Computed values

Calculations on palladium boride (Pd2B) (#58) (-3.6% biaxial strain in the (100) plane) with PBEsol yield an atomic volume of 12 Å³ per atom. As measured, unstrained Pd2B (Pnnm) has a volume of 12.47 Å³/atom (diffraction). With vdW-DF-cx, we obtain for ZrGeO4 (Cmmm) (at 6 GPa) an atomic volume of 11 Å³ per atom. Measurements on ZrGeO4 (I41/a) at ambient pressure find a volume of 10.41 Å³/atom (diffraction). With r²SCAN, we obtain for intermetallic LiIn3Mn4Sn4 (#107) an atomic volume of 22 Å³ per atom. Calculations on TiCrNiAl (F-43m) (-1.2% uniaxial strain along [001]) with PBEsol yield an atomic volume of 13 Å³ per atom. With r²SCAN, we obtain for Ba1 F4 Ge1 (#38) an atomic volume of 18 Å³ per atom. Calculations on Ge1 Pt2 Si1 Ti2 (#160) (-1.5% uniaxial strain along [0001]) with SevenNet-0 (machine-learned potential) yield an atomic volume of 17 Å³ per atom. With rVV10, we obtain for Hf1 S1 Se1 (#156) (at 4 GPa) an atomic volume of 22 Å³ per atom. Calculations on KNa2H3F6 (C2/m) with r²SCAN+D4 yield an atomic volume of 13 Å³ per atom. With r²SCAN+rVV10, we obtain for intermetallic TiTaZn2 (#123) an atomic volume of 15 Å³ per atom. With rev-vdW-DF2, we obtain for rubidium sodium iridium fluoride (Rb2NaIrF6) (#225) an atomic volume of 16 Å³ per atom. With PBEsol, we obtain for cesium thallium chloride (Cs4TlCl5) (#79) (-2.4% uniaxial strain along [100]) an atomic volume of 39 Å³ per atom. With r²SCAN+D3(BJ)-ATM, we obtain for ordered GaP0.75Sb0.25 (#38) an atomic volume of 22 Å³ per atom.